Q: What does SevenNet-0 (machine-learned potential) give for rhombohedral ZrNb3O6 (R-3, #148)?
A: The G_Hill is 44.07 GPa, the Young's modulus (Voigt–Reuss–Hill average) is 117.9 GPa, the elastic constant C11 is 178.8 GPa, the elastic constant C12 is 96.25 GPa, the elastic constant C13 is 89.93 GPa and the elastic constant C33 is 176.4 GPa.

Q: What does DFT-PBEsol give for CsKNa2Te2 (P-3m1)?
A: The wavenumber of the lowest-lying optical phonon at the Brillouin zone centre (negative if imaginary) is 43.40 cm-1, the direction-averaged optical dielectric constant is 4.448, the orientation-averaged phonon thermal conductivity at room temperature is 0.489 W/m-K, the κL perpendicular to c at room temperature is 0.581 W/m-K, the c-axis phonon thermal conductivity κph at room temperature is 0.306 W/m-K and the average lattice thermal conductivity of the isotopically pure crystal at room temperature is 0.490 W/m-K.

Q: What does DFT (r2SCAN) give for TaVNb2W2C6 (Amm2)?
A: The formation enthalpy is -0.37 eV atom⁻¹.

Task: estimate the HISS result for rhombohedral NiCoO2 (R-3m, #166) (+3.6% equibiaxial strain in (0001)).
Answer: average DOS within approximately ±0.2 eV of the Fermi level 0.079 states/eV per atom, strain energy 29.55 meV per atom and average in-plane stress (σxx + σyy)/2 (tensile > 0) 13.34 GPa

Task: estimate the DFT-PBEsol result for Ge2SiN4 (Imma) (-1.5% biaxial strain in the (001) plane) (remark: without LO-TO splitting).
Answer: ω_max(Γ) 896 cm-1

Task: estimate the vdW-DF2 result for rhombohedral Sc2CF2 (R-3m, #166).
Answer: electron effective mass m* 0.74 m_0

Task: estimate the PET-MAD-S 1.6+D3(BJ) (machine-learned potential) result for cubic CsRbAuCl (F-43m, #216).
Answer: volume 34.4 Å^3/atom

Q: What does r2SCAN+D3(BJ) give for trigonal RbK3SeSO6 (P3m1, #156)?
A: The calculated band gap is 4.80 eV.

Q: What does rVV10 give for Ga3BP4 (R3m) (-2% uniaxial strain along [0001])?
A: The strain energy is 4.538 meV per atom and the longitudinal stress in uniaxial tension (+) or compression (−) is -3.861 GPa.

Task: estimate the hybrid DFT (HSE06) result for CdMgSSe (R3m).
Answer: calculated direct gap Eg,dir 2.199 eV

Task: estimate the MS-B86bl result for NbMn4Mg (F-43m) (remark: doubtful).
Answer: volume 12.9 Å^3/atom

Q: What does DFT (LDA) give for rhombohedral LiCdTeI (R3m, #160)?
A: The formation enthalpy is -0.90 eV atom⁻¹.

Q: What does AM05 give for rhombohedral GaBAs2 (R3m, #160) (7.5 GPa) (remark: without LO-TO splitting)?
A: The ω_max(Γ) is 678 cm-1.

Task: estimate the DFT-PBEsol result for tetragonal La4Ag3Zn (P4/mmm, #123) (8 GPa).
Answer: wavenumber of the lowest-lying optical phonon at the Brillouin zone centre (negative if imaginary) 44.73 cm-1

Task: estimate the DFT-PBEsol result for cubic VInF3 (Pm-3m, #221) (-2% equibiaxial strain in (111)).
Answer: magnetic moment 0.00 μ_B/atom

Task: estimate the HSE06+BSE result for rhombohedral NaSrSeCl (R3m, #160).
Answer: BSE refractive index at 589 nm 2.150

Task: estimate the DFT-PBEsol result for rhombohedral LaScS2 (R3m, #160) (fixed LaYS2 cell).
Answer: ρλ product along [001] 54.46 10⁻¹⁶ Ω m²

Q: What does DFT (r2SCAN) give for monoclinic CuCdGaS3 (Cm, #8)?
A: The volume is 20.7 Å^3/atom.

Task: estimate the DFT-PBEsol result for tetragonal KHBr2 (I4/mcm, #140).
Answer: Debye temperature derived from elastic moduli 170.7 K

Q: What does vdW-DF3-opt1 give for trigonal LaAlCN2O2 (P3m1, #156)?
A: The wavenumber of the lowest-lying optical phonon at the Brillouin zone centre (negative if imaginary) is -168.7 cm-1.

Q: What does DFT (LDA) give for hexagonal Mn3Pt (P6_3/mmc, #194) (fixed Mn3Pb cell)?
A: The magnetic moment is 3.10 μ_B/atom.

Task: estimate the mBEEF result for rhombohedral Ti3O (R-3c, #167).
Answer: calculated band gap 0.00 eV

Q: What does DFT (r2SCAN) give for Al2CoRh3Ni2 (Fmmm) (remark: doubtful)?
A: The formation enthalpy is -0.49 eV atom⁻¹.

Task: estimate the DFT-PBEsol result for rhombohedral Sn4Se3Te (R-3m, #166) (under biaxial strain of +1.5% in the (0001) plane, other dimensions fixed).
Answer: strain energy 4.492 meV per atom and average in-plane stress (σxx + σyy)/2 (tensile > 0) 1.698 GPa

Q: What does DFT (LDA) give for PbSi2CGe2 (Cm)?
A: The volume is 19.3 Å^3/atom.

Experimentally, CuAlS2 (chalcopyrite, I-42d) at ambient pressure has a band gap of 3.49 eV.
Q: What does hybrid DFT (HSE06) give for chalcopyrite CuAlS2 (I-42d) (at 4 GPa)?
A: The calculated direct gap Eg,dir is 3.055 eV.

Q: What does HSE06+D3(BJ) give for ZrTe2S6 (C2/m) (-3% biaxial strain in the (001) plane)?
A: The calculated band gap is 1.02 eV.

Q: What does DFT-PBEsol give for cubic CrRh3 (Pm-3m, #221)?
A: The volume is 13.1 Å^3/atom.

As measured, unstrained Y2O3 (Ia-3) has a highest zone-centre phonon of 592 cm⁻¹ (powder, Raman).
Task: estimate the DFT-PBEsol result for hexagonal Y2O3 (P-3m1, #164) (+1.6% equibiaxial strain in (0001)) (remark: without LO-TO splitting).
Answer: ω_max(Γ) 481 cm-1

Task: estimate the DFT-PBEsol result for cubic NbRuP (F-43m, #216).
Answer: volume 16.1 Å^3/atom

Q: What does DFT-PBEsol give for tetragonal CuAuSn (I4mm, #107)?
A: The volume is 17.4 Å^3/atom.

Task: estimate the DFT-PBEsol result for monoclinic Ca6Se3O2 (C2/m, #12) (+0.5% equibiaxial strain in (001)) (remark: without LO-TO splitting).
Answer: ω_max(Γ) 299 cm-1